First-principles data

formula; space group; system; functional; remark; result; experiment
N-Nb2O5; C2/m; -; HSE06; -; calculated band gap 3.04 eV; Nb2O5 (phase not stated): band gap = 3.4 eV (n-type)
Sc4Sb3Te; Pm-3m; -; r2SCAN+rVV10; -; volume 25.1 Å³/atom; -
Cu4O(PO4)2; Pnma; -; r2SCAN+U; -; bulk modulus 111 GPa; -
AlTa2O6; Cmmm; -; r2SCAN; -; "density 8.35 g/cm³; energy above competing phases 41 meV/atom; cohesive energy 7.12 eV/atom"; -
Sn2Se3; P-3m1; -; r2SCAN; -; phonon-limited resistivity at 300 K 121.5 μΩ cm; -
BiScO4; Cmmm; -; HSE06; -; volume 12.7 Å³/atom; -
manganese orthosilicate olivine; -; -; r2SCAN; -; "shear modulus 51 GPa; Young's modulus 135 GPa"; shear modulus = 54.6 GPa (ultrasonic resonance)
Ca6SiO8; Fm-3m; -; r2SCAN; -; volume 13.5 Å³/atom; -
Sr3Rh(CN)3; P63/m; -; AMSET without the carriers' screening of phonons (r2SCAN's bands fitted to HSE06's, with spin-orbit coupling); -; "share of polar phonons in the pure crystal's scattering of holes at 600 K 90 %; ratio of the best axis's peak power factor with holes at 600 K by AMSET to the worst axis's at that doping 2.7; peak power factor with holes at 600 K by AMSET along the best axis 3.0 μW/(cm K²); conductivity with 10¹⁹ holes per cm³ at 600 K by AMSET 1 S/cm; mobility with 10¹⁹ holes per cm³ at 600 K by AMSET 0.0 cm²/(V s)"; -
SrNiIn4; Cmcm; -; PBEsol; -; energy of formation -0.35 eV/atom; -
Cr2Ru; I4/mmm; -; r2SCAN; -; volume 13.0 Å³/atom; -
chalcopyrite copper gallium diselenide; -; (110)-oriented surface; r2SCAN; -; ionization energy 5.28 eV; -
Sr2CaSn2N2; P21/m; -; PBEsol; -; "logarithmic mean energy of the phonons that couple 11.5 meV; product of λ and the phonons' mean square energy 115 meV²"; -
maleevite (BaSi2B2O8); -; (001)-oriented surface; r2SCAN; -; surface energy 0.88 J/m2; -
ScSnH; P-6m2; -; r2SCAN; -; "free path beyond which half of the heat is carried at 300 K by the Boltzmann equation in r2SCAN 22.8 nm; share of the heat-carrying phonons' scattering that is by four-phonon collisions at 300 K by the Boltzmann equation in r2SCAN 17.4 %"; -
ZnAlAsSe; R3m; -; G0W0 with spin-orbit coupling; -; calculated band gap 2.67 eV; -
CuCdF4; I4/mcm; -; HSE06; without scattering by spins; "lattice thermal conductivity along a at 300 K by the Boltzmann equation in HSE06 2.56 W/(m K); lattice thermal conductivity along b at 300 K by the Boltzmann equation in HSE06 2.56 W/(m K); lattice thermal conductivity along c at 300 K by the Boltzmann equation in HSE06 2.87 W/(m K); mean lattice thermal conductivity with one isotope of each element at 300 K by the Boltzmann equation in HSE06 2.67 W/(m K); lattice thermal conductivity in its best direction at 300 K by the Boltzmann equation in HSE06 2.87 W/(m K)"; -
calcium lanthanum sulfide (CaLa2S4); I-42d; -; r2SCAN; -; net moment 0.00 μB/atom; -
Ca2CoReO6; P21/c; double counting: fixed, bands: pbesol, kelvin: 600, wavelength: 633; PBEsol+DMFT at 600 K with no U on the anions and a fixed double counting, paramagnetic, from the conductivity under 0.5 eV; -; plasma energy of the conductivity under 0.5 eV by DMFT 0.98 eV; -
BaCd4Ge2; P42/mnm; -; r2SCAN; -; net moment 0.00 μB/atom; -
InNb3O9; P21; -; r2SCAN; -; "shear modulus 43 GPa; Young's modulus 111 GPa"; -
Y2Zn17; R-3m; -; r2SCAN; -; volume 15.4 Å³/atom; volume = 16.07 Å³/atom (diffraction)
AcGe2; I41/amd; (105)-oriented surface; r2SCAN; -; surface energy 0.63 J/m2; -
SbAs3Te6; Cm; -; G0W0 from r2SCAN; -; "electrons' onset of fast impact ionisation by G0W0 2.74 eV; holes' onset of fast impact ionisation by G0W0 2.5 eV; lifetime of electrons 15 eV above the conduction bottom by G0W0 0.45 fs; calculated band gap by G0W0, as the ionisation rates use it 0.70 eV"; -